Simulation summary

formula & space group & case & theory & remark & result & experiment \\
\hline
F3 N1 S1 & Pnma & at 6 GPa & rev-vdW-DF2 & - & effective mass of electrons 0.76 mₑ & - \\
calcium ferrite-type CaAl$_{2}$O$_{4}$ & - & at 8 GPa & LC-ωPBE & - & calculated smallest direct gap 12.68 eV & - \\
C6H14N2Te10 & P-1 & - & r2SCAN+D4 & - & wavenumber of the lowest-lying optical phonon at the Brillouin zone centre (negative if imaginary) 30.45 cm-1; direction-averaged optical dielectric constant 7.290; zero-frequency electronic refractive index (directional average) 2.700 & - \\
Mo1 Ta1 W5 & Fmm2 & - & HSE06 & - & ΔH$_{f}$ -0.03 eV per atom & - \\
RhCo2Ir2Al5 & P4/mmm & - & r2SCAN & - & density ρ 9.769 g/cm3; mean distance to the closest neighbouring atom 2.517 Å; a-axis length 2.940 Å; c lattice constant 14.55 Å; mean bond length between the Ir site and its 8 nearest neighbours 2.581 Å & - \\
Fe1 S2 Zr1 & Pmma & - & SevenNet-l3i5 (machine-learned potential) & not the ground state & ΔH$_{f}$ -0.82 eV per atom & - \\
Hg2 Mg2 S1 Se3 & P3m1 & - & r2SCAN & - & ΔH$_{f}$ -0.85 eV per atom & - \\
Ca2Au2Cu3 & C2/m & +1.2% uniaxial strain along [001] & r2SCAN & - & distance from Cu to its farthest first-shell neighbor 3.181 Å; ⟨ε$_{⊥}$⟩ -0.406 % & - \\
C$_{18}$H$_{12}$ClN$_{3}$O$_{3}$ & P$\bar{1}$ & at 8 GPa & GW (G0W0 from r2SCAN) & - & calculated smallest direct gap 3.494 eV & - \\
W2Ru5 & R-3m & +1.2% biaxial strain in the (0001) plane & PBEsol & - & average DOS within approximately ±0.2 eV of the Fermi level 1.132 states/eV per atom; elastic strain energy 7.972 meV/atom; average in-plane stress (σ$_{xx}$ + σ$_{yy}$)/2 (tensile > 0) 7.258 GPa & - \\
B2 MgLa & Pm$\bar{3}$m & - & HSE06 & - & elastic stiffness constant C$_{44}$ 38.04 GPa; Poisson's ratio (Voigt–Reuss–Hill average) 0.224 & - \\
Ca4 Ge1 Se6 Sn1 & C2/m & - & SevenNet-l3i5 (machine-learned potential) & - & average volume per atom 26.5 Å³/atom & - \\
I6 Na1 Ta1 & C2/m & -1% biaxial strain in the (010) plane & GLLB-SC & - & calculated smallest direct gap 1.925 eV & - \\
Ge2 La1 Pt2 Ti1 & P$\bar{3}$m1 & on the lattice of LaTiNi2Ge2 & WC & - & average DOS within approximately ±0.2 eV of the Fermi level 0.574 states/eV per atom & - \\
NbCo2Ag & Fm-3m & - & PET-OMat-S (machine-learned potential) & - & average volume per atom 13.8 Å³/atom & - \\
Ag1 Au1 Ir4 Y6 & I4/mmm & on the lattice of Y6Cu4AgAu & MACE-MPA-0 (machine-learned potential) & - & incompressibility 88 GPa & - \\
cyclododecasulfur (sulfur) & - & at 3 GPa & HSE06+D3(BJ) & - & calculated energy gap 2.69 eV & S (Fddd) at ambient pressure: band gap = 2.5 eV \\
Ge5 Si2 & R3m & - & PBEsol & - & calculated energy gap 0.33 eV & - \\
CdGa2O4 & R3m & - & r2SCAN & - & average volume per atom 11.4 Å³/atom & - \\
Bi1 In2 Sr2 & Cmmm & - & r2SCAN & - & density ρ 6.262 g/cm3; mean distance to the closest neighbouring atom 3.206 Å; a-axis length 4.810 Å; b 16.44 Å; c lattice constant 4.117 Å; mean bond length between the In site and its 9 nearest neighbours 3.366 Å & - \\
As1 O6 Sb1 U1 & - & nanosheet, +3% biaxial strain in its plane & HISS & - & calculated smallest direct gap 4.588 eV & - \\
Al6 Cu1 Ni1 Pt2 & P3m1 & on the lattice of Pt2NiAgAl6 & PBEsol & - & average DOS within approximately ±0.2 eV of the Fermi level 0.203 states/eV per atom & - \\
C1 Si8 Sn1 & R3m & -1.6% uniaxial strain along [11-20] & HSE06 & - & average DOS within approximately ±0.2 eV of the Fermi level 0.094 states/eV per atom; elastic strain energy 1.580 meV/atom; uniaxial tensile stress (negative in compression) -1.878 GPa & - \\
ordered Sn$_{0.75}$Ge$_{0.25}$Te & P2/c & +3% uniaxial strain along [001] & MACE-MPA-0 (machine-learned potential) & - & average volume per atom 31.7 Å³/atom & - \\
C$_{5}$H$_{4}$Br$_{2}$OS$_{2}$ & C2/c & at 4 GPa & r2SCAN+D3(BJ) & - & distance from S to its farthest first-shell neighbor 1.760 Å; relative volume change -16.24 % & - \\
As2S2Se & R-3m & - & RPA@r2SCAN & - & ΔH$_{f}$ -0.09 eV per atom & - \\
Ga4 Mn1 & Im$\bar{3}$m & -1% biaxial strain in the (110) plane & PBEsol & not the ground state & calculated energy gap 0.00 eV & unstrained Ga4 Mn1 (Im-3m): band gap = 0 eV (a metal, no gap) \\
Ir1 Si2 U1 & Immm & - & LDA & - & average DOS within approximately ±0.4 eV of the Fermi level 1.622 states/eV per atom; degree of spin polarisation around E$_{F}$ 56.22 %; max. atomic spin moment m$_{s}$ 1.447 μ_B & - \\
Pt6NiBi & P4/mmm & - & HSE06 & doubtful: the run may have ended in a false, metastable or unconverged electronic or spin state & average DOS within approximately ±0.2 eV of the Fermi level 0.479 states/eV per atom; degree of spin polarisation around E$_{F}$ -4.32 %; max. atomic spin moment m$_{s}$ 1.047 μ_B & - \\
Hg5 S2 Te4 Zn1 & P3m1 & - & r2SCAN & - & incompressibility 45 GPa & - \\
GaSCl & Amm2 & - & r2SCAN+D4 & - & effective mass of electrons 0.32 mₑ & - \\
K1 Na1 Rb1 Sb1 & P6$_{3}$mc & - & LDA & - & ΔH$_{f}$ -0.47 eV per atom & - \\